Q: What does PET-MAD-S 1.6 (machine-learned potential) give for Al₆P₅As (P-4m2, No. 115) (-1.6% [001] uniaxial strain)?
A: The average κ_L at 300 K is 57.24 W m⁻¹ K⁻¹, the lattice thermal conductivity perpendicular to the c axis at 300 K is 67.12 W m⁻¹ K⁻¹, the lattice contribution to the c-axis thermal conductivity at 300 K is 37.49 W m⁻¹ K⁻¹ and the κ_l,avg (300 K, no isotope scattering) is 57.24 W m⁻¹ K⁻¹.

Task: estimate the GGA-PBEsol result for rhombohedral perovskite KNbO₃.
Answer: average κ_L at 300 K 8.418 W m⁻¹ K⁻¹, lattice thermal conductivity perpendicular to the c axis at 300 K 8.551 W m⁻¹ K⁻¹, lattice contribution to the c-axis thermal conductivity at 300 K 8.152 W m⁻¹ K⁻¹ and κ_l,avg (300 K, no isotope scattering) 8.463 W m⁻¹ K⁻¹
As measured, KNbO3 (orthorhombic, Amm2) has a thermal conductivity of 4 W/(m K).

Q: What does r²SCAN+rVV10 give for hexagonal MoTe₂?
A: The average κ_L at 300 K is 18.59 W m⁻¹ K⁻¹, the lattice thermal conductivity perpendicular to the c axis at 300 K is 26.64 W m⁻¹ K⁻¹ and the κ_l,avg (300 K, no isotope scattering) is 19.92 W m⁻¹ K⁻¹.
Experimentally, it has a thermal conductivity of 19 W/(m K) (single crystal, in the basal plane, 300 K, beam-offset TDTR).

Task: estimate the PET-OMAD-S (machine-learned potential) result for 4H-SiC ((11-20)-plane biaxial strain: -1.5%).
Answer: average κ_L at 300 K 482.4 W m⁻¹ K⁻¹, lattice thermal conductivity perpendicular to the c axis at 300 K 519.9 W m⁻¹ K⁻¹, lattice contribution to the c-axis thermal conductivity at 300 K 407.2 W m⁻¹ K⁻¹ and κ_l,avg (300 K, no isotope scattering) 546.5 W m⁻¹ K⁻¹
When SiC (4H, P63mc) is measured, the thermal conductivity is 4.8 W/(cm K) (single crystal, 5e+15 carriers per cm³, in the basal plane, 298 K, n-type, steady-state temperature difference). When unstrained SiC (4H, P63mc) is measured, the thermal conductivity is 4.9 W/(cm K) (298 K, high purity) and the thermal conductivity is 324 W/(m K) (single crystal, along c, 300 K, semi-insulating).

Q: What does GGA-PBEsol give for zinc-blende AlN?
A: The average κ_L at 300 K is 284.3 W m⁻¹ K⁻¹ and the κ_l,avg (300 K, no isotope scattering) is 284.8 W m⁻¹ K⁻¹.
When AlN (wurtzite, P63mc) is measured, the thermal conductivity is 180 W/(m K) (ceramic).

Q: What does r²SCAN give for zinc-blende ZnS (F-43m, No. 216)?
A: The average κ_L at 300 K is 35.34 W m⁻¹ K⁻¹ and the κ_l,avg (300 K, no isotope scattering) is 39.89 W m⁻¹ K⁻¹.
As measured, ZnS (F-43m) has a thermal conductivity of 26.6 W/(m K) (cubic, single crystal, 298 K).

Task: estimate the PET-MAD-S 1.6 (machine-learned potential) result for GaAlP₂ (P-4m2, No. 115) (P = 6 GPa).
Answer: average κ_L at 300 K 61.26 W m⁻¹ K⁻¹, lattice thermal conductivity perpendicular to the c axis at 300 K 65.26 W m⁻¹ K⁻¹, lattice contribution to the c-axis thermal conductivity at 300 K 53.25 W m⁻¹ K⁻¹ and κ_l,avg (300 K, no isotope scattering) 63.01 W m⁻¹ K⁻¹

Task: estimate the PET-MAD-S 1.6 (machine-learned potential) result for ScBiO₃ (R-3, No. 148).
Answer: average κ_L at 300 K 2.361 W m⁻¹ K⁻¹, lattice thermal conductivity perpendicular to the c axis at 300 K 2.443 W m⁻¹ K⁻¹, lattice contribution to the c-axis thermal conductivity at 300 K 2.196 W m⁻¹ K⁻¹ and κ_l,avg (300 K, no isotope scattering) 2.361 W m⁻¹ K⁻¹

Q: What does PET-MAD-S 1.6 (machine-learned potential) give for InGaAl₂N₄ (P-42m, No. 111)?
A: The average κ_L at 300 K is 93.83 W m⁻¹ K⁻¹, the lattice thermal conductivity perpendicular to the c axis at 300 K is 100.7 W m⁻¹ K⁻¹, the lattice contribution to the c-axis thermal conductivity at 300 K is 80.05 W m⁻¹ K⁻¹ and the κ_l,avg (300 K, no isotope scattering) is 95.89 W m⁻¹ K⁻¹.

Q: What does rev-vdW-DF2 give for Se (P3₁21, No. 152) (shear strain of +1.5% between the [11-20] and [0001] directions) (remark: doubtful: the differences between the cells may be largely numerical noise or rounding)?
A: The average κ_L at 300 K is 2.740 W m⁻¹ K⁻¹, the lattice thermal conductivity perpendicular to the c axis at 300 K is 1.691 W m⁻¹ K⁻¹, the lattice contribution to the c-axis thermal conductivity at 300 K is 4.838 W m⁻¹ K⁻¹ and the κ_l,avg (300 K, no isotope scattering) is 2.792 W m⁻¹ K⁻¹.
As measured, unstrained Se (gray (trigonal), P3121) has a thermal conductivity of 1.31 W/(m K) (in the basal plane, 298 K). As measured, unstrained Se (gray, P3121) has a thermal conductivity of 4.52 W/(m K) (along c, 300 K). As measured, unstrained Se (hexagonal, P3121) has a thermal conductivity of 2.04 W/(m K) (298 K).

Q: What does r²SCAN give for Cu₂PbO₂ (C2/c, No. 15) (remark: doubtful)?
A: The average κ_L at 300 K is 2.939 W m⁻¹ K⁻¹ and the κ_l,avg (300 K, no isotope scattering) is 2.954 W m⁻¹ K⁻¹.

Task: estimate the PET-OMat-S (machine-learned potential) result for rhombohedral LaAlO3 (R-3c) (-1.2% uniaxial strain along [1-100]).
Answer: average κ_L at 300 K 7.608 W m⁻¹ K⁻¹ and κ_l,avg (300 K, no isotope scattering) 7.614 W m⁻¹ K⁻¹
Experimentally, unstrained LaAlO3 (R-3c) has a thermal conductivity of 9 W/(m K) (295 K).